DFT results

trigonal MoNbN₂ (P3m1, trigonal), at 10 GPa by DFT (r2SCAN) -> a 3.494 angstrom, c lattice constant 13.21 angstrom, D_calc 7.738 g/cm^3, average nearest-neighbor distance ⟨dNN⟩ 2.043 angstrom, average Mo-site bond length (5 nearest neighbors) 2.104 angstrom
polar orthorhombic ZrO₂, (100) in-plane biaxial strain of +1% by DFT-PBE -> a 5.289 angstrom, lattice constant b 5.153 angstrom, c lattice constant 5.181 angstrom, D_calc 5.797 g/cm^3, average nearest-neighbor distance ⟨dNN⟩ 2.088 angstrom, shortest O–neighbor distance in the first coordination shell 2.058 angstrom [experimental value: ZrO2 (Pca21): a = 5.26, b = 5.068, c = 5.077 Å (diffraction, on the paper's own axes); unstrained ZrO2 (monoclinic, P21/c): density = 5.65 g/cm³]